DFT results

With HSE, we obtain for Ba2WO5 (space group P1, no. 1) a theoretical E_g^dir of 4.55 eV, a bandgap calculated with spin–orbit coupling (SOC) of 4.34 eV, a volumetric mass density of 5.70 g/cc and a decomposition energy (negative if stable) of 84 meV per atom. In the lab, Ba2WO5 (Pnma) shows a band gap of 3.9 eV (powder, UV-vis diffuse reflectance).
With HSE, we obtain for Tb(CN2)F (space group Cmcm) (remark: 4f levels left out) a theoretical E_g^dir of 4.09 eV and a bandgap calculated with spin–orbit coupling (SOC) of 4.07 eV.
Calculations on SrMo2O4(AsO4)2 (space group P2_1/c, no. 14) with HSE yield a theoretical E_g^dir of 4.54 eV, a volumetric mass density of 4.28 g/cc and a decomposition energy (negative if stable) of 21 meV per atom.
Calculations on Hf3SnO8 (space group P-1) with HSE yield a theoretical E_g^dir of 5.05 eV.
With HSE, we obtain for CsYMo2O8 (space group P2/c, no. 13) a theoretical E_g^dir of 5.03 eV.
Calculations on BaSr2Br6 (space group P-31m, no. 162) with HSE yield a theoretical E_g^dir of 5.72 eV.
With HSE, we obtain for CuGaTeS (space group Cc, no. 9) a theoretical E_g^dir of 1.62 eV.
Calculations on La3AgSiS7 (space group P6_3, no. 173) with HSE yield a theoretical E_g^dir of 2.93 eV and a bandgap calculated with spin–orbit coupling (SOC) of 2.77 eV.
With HSE, we obtain for NaSbBr4 (space group P2/c) a theoretical E_g^dir of 3.48 eV and a bandgap calculated with spin–orbit coupling (SOC) of 3.20 eV.
With HSE, we obtain for RbBiTe2 (space group R-3m, no. 166) a theoretical E_g^dir of 1.85 eV.
With HSE, we obtain for Ag2MgGeTe4 (space group I-42m, no. 121) a theoretical E_g^dir of 0.80 eV.
With HSE, we obtain for LiAcS2 (space group P2_1/c, no. 14) a theoretical E_g^dir of 3.51 eV and a bandgap calculated with spin–orbit coupling (SOC) of 3.06 eV.
With r2SCAN+rVV10, we obtain for CsY2CuS4 (space group Cmcm, no. 63) a theoretical E_g^dir of 1.23 eV.
With HSE, we obtain for MgZn3O4 (space group Cm, no. 8) a theoretical E_g^dir of 3.06 eV, a volumetric mass density of 4.96 g/cc and a decomposition energy (negative if stable) of 19 meV per atom. Experimentally, Mg0.25Zn0.75O (alloy, wurtzite, P63mc) has a band gap of 3.8 eV (film, 300 K, optical absorption).
With HSE, we obtain for MgGa2SnN4 (space group Pc) a theoretical E_g^dir of 2.58 eV and a bandgap calculated with spin–orbit coupling (SOC) of 2.58 eV.
Calculations on quartz (silicon(IV) oxide) (space group P3_121, no. 152) with HSE yield a theoretical E_g^dir of 8.08 eV. In the lab, SiO2 (P42/mnm) shows an optical gap of 8.75 eV (single crystal, 290 K, optical absorption threshold).
Calculations on KAgTe (space group P4/nmm) with HSE yield a theoretical E_g^dir of 1.62 eV and a bandgap calculated with spin–orbit coupling (SOC) of 1.38 eV.
Calculations on M'-dysprosium orthotantalate with HSE (remark: 4f levels left out) yield a theoretical E_g^dir of 6.11 eV and a bandgap calculated with spin–orbit coupling (SOC) of 5.63 eV.
With HSE, we obtain for Ag2HgSnSe3S (space group Cm, no. 8) a theoretical E_g^dir of 0.60 eV and a bandgap calculated with spin–orbit coupling (SOC) of 0.54 eV.
With HSE, we obtain for Sr6N3Cl2F (space group P-3m1) a theoretical E_g^dir of 2.95 eV, a bandgap calculated with spin–orbit coupling (SOC) of 2.78 eV, a volumetric mass density of 4.21 g/cc and a decomposition energy (negative if stable) of 4 meV per atom.
With HSE, we obtain for La2MgGeO6 (space group R-3) a theoretical E_g^dir of 6.11 eV and a bandgap calculated with spin–orbit coupling (SOC) of 5.98 eV.
With HSE, we obtain for DyAsO4 (space group I41/amd) (remark: 4f levels left out) a theoretical E_g^dir of 6.08 eV.
Calculations on NaInTe2 (space group I-42d, no. 122) with HSE yield a theoretical E_g^dir of 2.10 eV and a bandgap calculated with spin–orbit coupling (SOC) of 1.88 eV.
Calculations on AgHg2InTe4 (space group I-42m, no. 121) with r2SCANh yield a theoretical E_g^dir of 0.50 eV, a volumetric mass density of 6.82 g/cc and a decomposition energy (negative if stable) of 1 meV per atom.
With HSE, we obtain for melilite-type distrontium magnesium disilicate a theoretical E_g^dir of 6.68 eV.
Calculations on KTlCO3 (space group C2/c, no. 15) with HSE yield a theoretical E_g^dir of 4.65 eV.
Calculations on CaVO2 (space group R-3m, no. 166) with HSE yield a theoretical E_g^dir of 3.37 eV, a volumetric mass density of 4.42 g/cc and a decomposition energy (negative if stable) of 12 meV per atom.
Calculations on Pb5S2Br6 (space group C2/m) with HSE yield a theoretical E_g^dir of 2.56 eV.
With HSE06+D3, we obtain for CdAsP (space group I2_12_12_1, no. 24) a theoretical E_g^dir of 1.85 eV, a bandgap calculated with spin–orbit coupling (SOC) of 1.21 eV, a volumetric mass density of 5.39 g/cc and a decomposition energy (negative if stable) of 24 meV per atom.
Calculations on BiHg4Se2Cl5 (space group P2_1/c, no. 14) with HSE yield a theoretical E_g^dir of 3.14 eV and a bandgap calculated with spin–orbit coupling (SOC) of 2.52 eV. Experiment gives it a band gap of 2.53 eV (powder, diffuse reflectance).
Calculations on Ag3SbTe3 (space group R-3, no. 148) with HSE yield a theoretical E_g^dir of 1.14 eV and a bandgap calculated with spin–orbit coupling (SOC) of 0.84 eV.
Calculations on Ruddlesden-Popper Ca4Ti3O10 with HSE yield a theoretical E_g^dir of 4.05 eV.